First-principles data

| crystal | space group | lab value | method | calculated electronic band gap [eV] |
|---|---|---|---|---|
| Ir₂Ba₂Li₂O₉ | C2 | - | r2SCAN | 0.75 |
| AgReO4 | I41/amd | - | HSE06 | 4.30 |
| MnSeO4·H2O | C2/c | - | r2SCAN+U | 2.72 |
| CaFe2O4-type V₂NaO₄ | - | - | r2SCANh | 1.34 |
| AlTlRb₂F₆ | Fm-3m | - | HSE06 | 6.49 |
| LiMgP | P-43m | LiMgP (cubic MgAgAs type (C1b, half-Heusler), F-43m): band gap = 2.3 eV (powder, 300 K, UV-Vis diffuse reflectance) | HSEsol | 2.18 |
| InKTe₂ | I4/mcm | - | HSE06 | 1.77 |
| MnMgCl₄ | P2₁2₁2 | - | r2SCAN+U | 4.66 |
| IrCa₂H₅ | P4/nmm | - | HSE06 | 1.58 |
| HeCs₂SiF₆ | Immm | - | r2SCAN0 | 10.26 |
| cotunnite-type CaH₂ | Pnma | - | r2SCAN+rVV10 | 3.48 |
| Ca2Cr2O5 | Ima2 | - | r2SCAN+U | 1.10 |
| TlSn2IrS6 | C2/m | - | HSE06 | 1.87 |
| Th₃Se₂S₄ | P3m1 | - | HSE06 | 3.43 |
| K₃NBr₆ | C2/m | - | DD-r2SCANH with spin-orbit coupling | 3.99 |
| Fe₂NaO₂N | Cmc2₁ | - | r2SCAN | 1.82 |